| Formula | Space group | Functional | Cell volume per atom [A^3/atom] | expt. |
|---|---|---|---|---|
| PdZn4 | Immm | DFT (PBEsol) | 13.9 | - |
| 1T-TaTe2 | P-3m1 | r2SCAN+D3(BJ) | 27.2 | TaTe2 (C2/m): volume = 26.32 Å³/atom (diffraction) |
| TaNb2Ni2Al7 | Cm | BEEF-vdW | 15.3 | - |
| CoIrNiAl | Pmmm | MS-B86bl | 12.3 | - |
| PbSiP2 | I-42d | DFT (LDA) | 21.5 | - |
| Ba3V2O3S4 | P63 | CHGNet 0.3.0 (machine-learned potential) | 23.0 | volume = 22.12 Å³/atom (293 K, diffraction) |
| ScTiCu | P4/nmm | DFT (PBEsol) | 16.8 | - |
| Ba3BiAs4 | Immm | SevenNet-l3i5 (machine-learned potential) | 34.2 | - |